DFT results

In the lab, CaO (Fm-3m) shows a highest zone-centre phonon of 311 cm⁻¹. When hexagonal calcia (CaO) (P6_3/mmc) is calculated with GGA-PBEsol (remark: without LO-TO splitting), the maximum zone-center phonon frequency (no LO-TO splitting) is 523 cm⁻¹. When orthorhombic Y2ScInN4 (Cmmm) (at 4 GPa) is calculated with r²SCAN (remark: without LO-TO splitting), the maximum zone-center phonon frequency (no LO-TO splitting) is 647 cm⁻¹. When orthorhombic SrGa2Se2Te2 (Cccm) is calculated with GGA-PBEsol (remark: without LO-TO splitting), the maximum zone-center phonon frequency (no LO-TO splitting) is 259 cm⁻¹. We ran r²SCAN on YTi2N3 (I4/mmm) (at 1.5 GPa) (remark: without LO-TO splitting) and found that its maximum zone-center phonon frequency (no LO-TO splitting) is 612 cm⁻¹. When monoclinic K2InCl5 (C2) (on the lattice of K2InBr5) is calculated with CAM-B3LYP+SOC (remark: without LO-TO splitting), the maximum zone-center phonon frequency (no LO-TO splitting) is 293 cm⁻¹. In the lab, unstrained InVO4 (Cmcm) shows a highest zone-centre phonon of 918 cm⁻¹ (Raman). When orthorhombic indium vanadate (InVO4) (Cmcm) (-1.5% biaxial strain in the (100) plane) is calculated with r²SCAN (remark: without LO-TO splitting), the maximum zone-center phonon frequency (no LO-TO splitting) is 946 cm⁻¹. When tetragonal In4NPAs2 (P-4m2) is calculated with PET-OMAD-S (machine-learned potential) (remark: without LO-TO splitting), the maximum zone-center phonon frequency (no LO-TO splitting) is 392 cm⁻¹. We ran GGA-PBEsol on trigonal Be2HgZnSe4 (P3m1) (remark: without LO-TO splitting) and found that its maximum zone-center phonon frequency (no LO-TO splitting) is 539 cm⁻¹. When trigonal InGa5As6 (P3m1) is calculated with GGA-PBEsol (remark: without LO-TO splitting), the maximum zone-center phonon frequency (no LO-TO splitting) is 270 cm⁻¹. We ran GGA-PBEsol on rhombohedral BaB2GeO6 (R-3) (remark: without LO-TO splitting) and found that its maximum zone-center phonon frequency (no LO-TO splitting) is 1220 cm⁻¹. We ran rVV10 on orthorhombic BSeCl (Amm2) (-1% uniaxial strain along [010]) (remark: without LO-TO splitting) and found that its maximum zone-center phonon frequency (no LO-TO splitting) is 943 cm⁻¹. When tetragonal MnAlSi (I4/mmm) (on the lattice of MnGaSi) is calculated with GGA-PBEsol (remark: without LO-TO splitting), the maximum zone-center phonon frequency (no LO-TO splitting) is 480 cm⁻¹. When tetragonal LaCoCd5 (P4/mmm) is calculated with PET-OMat-S (machine-learned potential) (remark: without LO-TO splitting), the maximum zone-center phonon frequency (no LO-TO splitting) is 169 cm⁻¹. We ran vdW-DF2 on tetragonal Ca3In2O6 (I4/mmm) (remark: without LO-TO splitting) and found that its maximum zone-center phonon frequency (no LO-TO splitting) is 644 cm⁻¹. When cubic LiScPtSn (F-43m) is calculated with GGA-PBEsol (remark: without LO-TO splitting), the maximum zone-center phonon frequency (no LO-TO splitting) is 365 cm⁻¹. When orthorhombic Cs2VI3F (Immm) is calculated with r²SCAN (remark: without LO-TO splitting), the maximum zone-center phonon frequency (no LO-TO splitting) is 253 cm⁻¹.